Calculated properties

[HSE06] NaBaAgHfSe₄ (space group No. 82): calculated smallest direct gap = 2.527 eV, hole mass (harmonic mean over directions) = 0.653 m_e
[GGA-PBEsol] ordered Zr₀.₅Ti₀.₅O₂ (space group No. 5): lowest optical phonon at the zone centre (negative if imaginary) = 112.9 cm⁻¹, mean lattice thermal conductivity at 300 K = 4.942 W/(m K), mean lattice thermal conductivity at 300 K with a single isotope of each element = 4.957 W/(m K)
[PET-MAD-S 1.6+D3(BJ) (machine-learned potential)] ScClBr2 (space group C2/m): shear modulus (Hill average) = 8.09 GPa, Young's modulus (Hill average) = 20.28 GPa, highest zone-centre vibration of the computed cell = 327.3 cm⁻¹, Poisson's ratio (Hill average) = 0.254
[GGA-PBEsol] SrNbNO₂ (space group No. 99), [100]–[001] shear strain: +1.5%: static permittivity = 34.6
[MS1] Ba₂MgS₂BrCl (space group No. 107): mean electron mass = 0.77 m_e
[GGA-PBEsol] Ba2P (space group I4/mmm): highest zone-centre vibration of the computed cell = 221.1 cm⁻¹
[HSE06] Ba₂CdSeO₆ (space group No. 225): energy of formation = -1.77 eV/atom
[HSE06] rock-salt barium oxide: calculated smallest direct gap = 3.276 eV; vs experiment: smallest direct gap = 3.98 eV (NaCl type, single crystal, 2 K, direct gap at X point)
[WC] Mg₄P₂O (space group No. 139) (remark: doubtful): hole mass (harmonic mean over directions) = 0.552 m_e
[rev-vdW-DF2] AgPbTeF (space group No. 129), P = 3 GPa: volume = 22.1 Å³/atom
[RS-DDH] PbFCl-type lanthanum fluoride selenide (space group No. 129): calculated smallest direct gap = 2.249 eV; vs experiment: band gap = 2.3 eV (powder, diffuse reflectance)
[GGA-PBEsol] ordered Mg₀.₂₅Cd₀.₇₅Se (space group No. 160): volume = 27.6 Å³/atom
[r²SCAN] Hf3Ga (space group Pm-3n): density of states within about 0.2 eV of the Fermi level = 0.804 states/eV per atom, shear modulus (Hill average) = 69.01 GPa, Young's modulus (Hill average) = 173.2 GPa, elastic constant C11 = 237.5 GPa, elastic constant C12 = 58.06 GPa, elastic constant C44 = 57.85 GPa
[rev-vdW-DF2] AlGeSe (space group No. 166): energy of formation = -0.51 eV/atom
[r²SCAN] Ga₂Al₂NSb₃ (space group No. 160): density of states within about 0.2 eV of the Fermi level = 0.147 states/eV per atom
[GGA-PBEsol] CaBiS₂Br (space group No. 12), (010) in-plane biaxial strain of +3%: lowest optical phonon at the zone centre (negative if imaginary) = 30.19 cm⁻¹, mean electronic relative permittivity = 6.142, long-wavelength refractive index (mean over directions) = 2.478
[r²SCAN] In₂Al₃P₄As (space group No. 160), in the In₂Ga₃P₄As lattice (remark: without LO-TO splitting): top optical phonon = 446 cm-1
[GGA-PBEsol] Ba2LaRuO6 (space group P-1), at 8 GPa (remark: not the ground state; without LO-TO splitting): top optical phonon = 777 cm-1
[r²SCAN] BaMgPH (space group P63mc): lowest optical phonon at the zone centre (negative if imaginary) = 67.72 cm⁻¹, mean electronic relative permittivity = 6.071, long-wavelength refractive index (mean over directions) = 2.464
[r2SCAN+SOC] YNaSSe (space group No. 65): energy of formation = -1.97 eV/atom
[GGA-PBEsol] Ni5PdCu2 (space group I4/mmm): lowest optical phonon at the zone centre (negative if imaginary) = 99.93 cm⁻¹
[GGA-PBEsol] Pb₂CdSeTe₂ (space group No. 44): energy of formation = -0.37 eV/atom
[AM05] B2 TiAl (space group Pm-3m): density of states within about 0.2 eV of the Fermi level = 1.170 states/eV per atom, mean Fermi velocity = 2.699 10⁵ m/s
[r²SCAN] wurtzite beryllium selenide (space group No. 186), ε_biax = +3% in the (112̄0) plane, all other strains zero: energy relative to the unstrained cell = 18.21 meV/atom, mean in-plane stress, positive in tension = 5.372 GPa
[GGA-PBEsol] Na₂PbSe₂O₈ (space group No. 166): energy of formation = -1.19 eV/atom
[GGA-PBEsol] ZrTiLiIn (space group P4mm) (remark: doubtful): phonon-limited resistivity at 300 K = 39.2 μΩ cm
[LAK] Hf₃ZrO₂S₂ (space group No. 156): density of states within about 0.2 eV of the Fermi level = 0.311 states/eV per atom
[evGW0@r2SCAN] sodium hydrosulfide (space group No. 87): calculated smallest direct gap = 5.375 eV
[r²SCAN] BaAs₂ (space group No. 15): energy of formation = -0.92 eV/atom
[PET-MAD-S 1.6 (machine-learned potential)] AlB₂P₃ (space group No. 156): volume = 14.3 Å³/atom
[GGA-PBEsol] BiAlO3 (space group P4mm), at 10 GPa (remark: without LO-TO splitting): top optical phonon = 758 cm-1
[HSE06] Sc2Co5IrB4 (space group Cmmm): bulk modulus = 247 GPa